Simulation summary

With r2SCAN+D3(BJ)-ATM, we obtain for a (010)-oriented surface of Cs2SrZn2S4 (C2/m) (4.1 Å film) a theoretical smallest valence-to-conduction band gap at the same k-point of 2.329 eV. With WC, we obtain for the (010) surface of CsAsH2 (Cm) (8.9 Å film) a theoretical smallest valence-to-conduction band gap at the same k-point of 1.911 eV. With HISS, we obtain for a (100)-oriented surface of Cs2TlVSe4 (I-42m) (8.4 Å film) a theoretical smallest valence-to-conduction band gap at the same k-point of 2.867 eV. Calculations on ordered Hg0.6Zn0.4Te (Imm2) with HSE12 yield a theoretical smallest valence-to-conduction band gap at the same k-point of 0.928 eV and a hole conductivity effective mass (directional harmonic mean) of 0.153 m_e. With DFT-PBEsol, we obtain for MgCu2Se2 (R-3m) a theoretical smallest valence-to-conduction band gap at the same k-point of 0.179 eV. With HISS, we obtain for Sc2Zn2O5 (P-3m1) a theoretical smallest valence-to-conduction band gap at the same k-point of 5.293 eV. With r2SCAN+D3(BJ), we obtain for an atomically thin sheet of Sc2BiSbTe6 (Cm) (2 layers) a theoretical smallest valence-to-conduction band gap at the same k-point of 1.106 eV. With HISS, we obtain for Al5NAs4 (Cm) a theoretical smallest valence-to-conduction band gap at the same k-point of 1.776 eV. With PBEsol+D3(BJ), we obtain for a (100)-oriented surface of ordered ZnS0.8Se0.2 (I-4m2) (5.7 Å film) a theoretical smallest valence-to-conduction band gap at the same k-point of 2.572 eV. With HISS, we obtain for a (11-20)-oriented surface of ordered BaS0.25Se0.75 (R-3m) (6.9 Å film) a theoretical smallest valence-to-conduction band gap at the same k-point of 2.187 eV. With N12, we obtain for a (010)-oriented surface of Cu2CdGeSeTe3 (Cm) (4.3 Å film) a theoretical smallest valence-to-conduction band gap at the same k-point of 1.175 eV. With hybrid DFT (HSE06), we obtain for a (110)-oriented surface of strontium pyroniobate (Sr2Nb2O7) (C2/m) (5.6 Å film) a theoretical smallest valence-to-conduction band gap at the same k-point of 5.447 eV. As measured, bulk Sr2Nb2O7 (layered perovskite, Cmc21) has a band gap of 4.0 eV. With hybrid DFT (HSE06), we obtain for ordered Mg0.25Zn0.75S0.25Se0.75 (P3m1) a theoretical smallest valence-to-conduction band gap at the same k-point of 2.671 eV. With GW (G0W0 from r2SCAN), we obtain for an atomically thin sheet of ordered GaSe0.5S0.5 (Pmn2_1) (2 layers) a theoretical smallest valence-to-conduction band gap at the same k-point of 3.323 eV. With hybrid DFT (HSE06), we obtain for the (100) surface of Ag2HgGeSe4 (I-42m) (5.9 Å film) a theoretical smallest valence-to-conduction band gap at the same k-point of 1.974 eV. Calculations on an atomically thin sheet of HgPH3 (P2_1/m) (1 layer) with HISS+SOC yield a theoretical smallest valence-to-conduction band gap at the same k-point of 3.199 eV. Calculations on an atomically thin sheet of MgAu2F8 (C2/m) (2 layers) with HSE06+D3 yield a theoretical smallest valence-to-conduction band gap at the same k-point of 4.068 eV. Calculations on a (010)-oriented surface of InAl2Sb3 (Cc) (20.0 Å film) with HISS+SOC yield a theoretical smallest valence-to-conduction band gap at the same k-point of 1.547 eV. Calculations on a (100)-oriented surface of ordered CuIn0.5Al0.5Te2 (I-4) (15.2 Å film) with HISS+SOC yield a theoretical smallest valence-to-conduction band gap at the same k-point of 1.868 eV. Calculations on a (001)-oriented surface of monoclinic aluminium niobate (C2/m) (18.5 Å film) with DFT (r2SCAN) yield a theoretical smallest valence-to-conduction band gap at the same k-point of 3.740 eV. With hybrid DFT (HSE06), we obtain for the (11-20) surface of YTlSeTe (P-6m2) (8.4 Å film) a theoretical smallest valence-to-conduction band gap at the same k-point of 2.204 eV. Calculations on the (100) surface of K2NaNbSe4 (I-42m) (12.0 Å film) with DFT (r2SCAN) yield a theoretical smallest valence-to-conduction band gap at the same k-point of 1.929 eV. Calculations on a (110)-oriented surface of tin(IV) sulfide (SnS2) (I-42d) (10.1 Å film) with GW (G0W0 from PBEsol) yield a theoretical smallest valence-to-conduction band gap at the same k-point of 3.635 eV. When bulk SnS2 (P-3m1) is measured, the smallest direct gap is 2.88 eV (optical measurement). Calculations on a (001)-oriented surface of lanthanum diselenide (LaSe2) (P2_1/c) (4.2 Å film) with hybrid DFT (HSE06) yield a theoretical smallest valence-to-conduction band gap at the same k-point of 3.107 eV.